{"formula": "K₂Pb₂Se₅", "sg": "C2/c", "xc": "PET-OMat-S (machine-learned potential)", "atomic volume [Å³ per atom]": 31.5}
{"formula": "Hf4ZrC5", "sg": "I4/mmm", "xc": "r²SCAN", "E_f [eV/atom]": -1.15}
{"formula": "CdSiCS", "sg": "P3m1", "xc": "PBEsol", "atomic volume [Å³ per atom]": 15.5}
{"formula": "Pd3Pb2S2", "sg": "R-3m", "xc": "PBE", "atomic volume [Å³ per atom]": 21.7}
{"formula": "Sn3SiGe4", "sg": "P3m1", "case": "-0.5% biaxial strain in the (11-20) plane", "xc": "PBE", "atomic volume [Å³ per atom]": 27.8}
{"formula": "ScInN2", "sg": "C2/m", "case": "+1% biaxial strain in the (001) plane, other dimensions held", "xc": "PBEsol", "calculated band gap [eV]": 1.38}
{"formula": "ordered ZrSi₁.₅Ge₁.₅C", "sg": "Imm2", "xc": "PBE", "atomic volume [Å³ per atom]": 17.3}
{"formula": "wurtzite cadmium monosulfide", "sg": "P6₃mc", "case": "(101̄0)-plane biaxial strain: +2%, cell clamped out of plane", "experimental value": "CdS (F-43m): highest zone-centre phonon = 246 cm⁻¹ (film, 4.1 nm, 100 K, in situ resonant Raman)", "xc": "SevenNet-l3i5+D3(BJ) (machine-learned potential)", "remark": "without LO-TO splitting", "highest optical phonon frequency at Γ [cm⁻¹]": 271}
{"formula": "ordered SrZr₀.₅Ti₀.₅O₃", "sg": "Fm3̄m", "xc": "PBE", "remark": "without LO-TO splitting", "highest optical phonon frequency at Γ [cm⁻¹]": 814}
{"formula": "tausonite (strontium titanium trioxide)", "case": "(001) plane strained biaxially by +0.8%", "xc": "PET-OMAD-S (machine-learned potential)", "E(ε) − E(0) [meV per atom]": 1.685, "mean in-plane stress σ_∥ (positive = tensile) [GPa]": 2.823}
{"formula": "Si₃Ge₂Sn", "sg": "P3m1", "case": "+1% strain along [0001], no Poisson relaxation", "xc": "PBE", "DOS near E_F (about ±0.2 eV) [states/eV per atom]": 0.074, "E(ε) − E(0) [meV per atom]": 1.033, "uniaxial stress (tension positive) [GPa]": 1.399}
{"formula": "AuIn2Sn2", "sg": "I4/mmm", "xc": "PET-OMAD-S (machine-learned potential)", "remark": "without LO-TO splitting", "highest optical phonon frequency at Γ [cm⁻¹]": 116}
{"formula": "NbN (niobium(III) nitride)", "sg": "P6₃mc", "experimental value": "NbN (phase not stated): formation enthalpy = -56.2 kcal/mol (298 K)", "xc": "SevenNet-l3i5 (machine-learned potential)", "E_f [eV/atom]": -0.73}
{"formula": "ordered Hg₀.₅Zn₀.₅S₀.₅Te₀.₅", "sg": "P3m1", "xc": "revPBE", "bulk modulus B_0 [GPa]": 44}
{"formula": "ordered Ge₀.₅Si₀.₅O₂", "sg": "I4̄", "case": "(001)-plane biaxial strain: +2.25%, cell clamped out of plane", "xc": "r²SCAN", "calculated band gap [eV]": 5.36}
{"formula": "GaAlN2", "sg": "P4/mmm", "case": "+0.8% biaxial strain in the (001) plane", "xc": "LDA", "E(ε) − E(0) [meV per atom]": 1.540, "mean in-plane stress σ_∥ (positive = tensile) [GPa]": 3.490}